Simulation summary

At the GGA-PBEsol level, LiOH·H2O in P2 (compare: structure) shows a GGA-PBEsol atomic volume of 6.67 Å3/atom and an E_f (PBEsol) of -1.268 eV per atom. Measurements on LiH3O2 (C2/m) find a volume of 7.59 Å³/atom (diffraction). Measurements on LiOH(H2O) (C2/m) find a formation enthalpy of -188.77 kcal/mol (single crystal, 298 K). According to r²SCAN, Y2CS in R-3m has a ΔE_f of -1.54 eV per atom. According to GGA-PBE, MnSe in P4/nmm has a ΔE_f of -0.40 eV per atom. Measurements on MnSe (Fm-3m) find a formation enthalpy of -37 kcal/mol (298 K). At the GGA-PBE level, TlTaF6 in R-3m shows an atomic volume of 18.9 Å3/atom.